DFT results

- C₂H₈Cl₂N₄Se₂Zn (P-1): r²SCAN+D3(BJ) volume 14.0 A^3/atom
- C₅H₅NTe₃ (P-1), at p = 1.5 GPa: r²SCAN+D3(BJ) volume 13.4 A^3/atom
- Ag₃PtGa₃Ge₂ (P-62m): DFT (PBEsol) volume 17.2 A^3/atom
- In₃GaSe₄ (P3m1), uniaxial [11-20] strain of -2.4%: PET-OMat-S+D3(BJ) (machine-learned potential) volume 27.7 A^3/atom
- Mg₄In₂AsPN₈ (Pm): hybrid DFT (HSE06) volume 12.3 A^3/atom
- Mn₃FeSn₂F₁₂ (C2): SevenNet-l3i5 (machine-learned potential) volume 15.7 A^3/atom
- Mg3SnSi2O8 (C2/m), +1% biaxial strain in the (100) plane: hybrid DFT (HSE06) volume 12.2 A^3/atom
- Pb₂GeO₄ (I4/mmm): DFT (PBEsol) volume 13.5 A^3/atom
- Fe₂CoMn₃ (P2/m), at p = 8 GPa: MEAM (force field) volume 11.4 A^3/atom
- IrNi₄CuAl₄ (Cm): DFT (PBEsol) volume 12.0 A^3/atom
- inverse Heusler Mn₂CoGe, biaxially strained by -2.25% in the (001) plane: DFT (LDA) volume 10.8 A^3/atom
- FeGaAl (I4mm), at p = 2 GPa: DFT (PBEsol) volume 12.3 A^3/atom
- SnTiSSe₃ (Pm): r²SCAN+rVV10 volume 23.8 A^3/atom
- W₄Ir₂PtAg (Pmm2), biaxially strained by -1% in the (001) plane: DFT (r2SCAN) volume 15.1 A^3/atom
- Pb₅Sn₂Se₂Te₅ (R3m): DFT (PBEsol) volume 31.3 A^3/atom
- Bi₂O₂S (Pnnm): PET-OMat-S (machine-learned potential) volume 18.4 A^3/atom
- N₃Cl (Cmc2₁), at p = 4 GPa: r²SCAN+D3(BJ) volume 13.7 A^3/atom
- Au₃Cu (P6₃/mmc): hybrid DFT (HSE06) volume 16.3 A^3/atom [observed: Au3Cu (Pm-3m): volume 17.07 Å³/atom (diffraction)]
- Au₃Ag₂Zn (Cmmm), uniaxial [100] strain of -1%: PET-MAD-S 1.6 (machine-learned potential) volume 17.0 A^3/atom
- La5BiSe4 (I4/m): PET-OMat-S (machine-learned potential) volume 30.2 A^3/atom
- BaSrH₂Br₄ (P1), P1 site ordering, fraction of unlike pairs = 67%: DFT (r2SCAN) volume 28.5 A^3/atom
- Mn5Ni7 (Cmmm): DFT (PBEsol) (remark: doubtful) volume 10.8 A^3/atom
- Nb₅IrGa₂ (I4/mmm): DFT (PBEsol) volume 16.3 A^3/atom
- Cd4Zn2S3Te3 (P3m1): r²SCANh volume 27.8 A^3/atom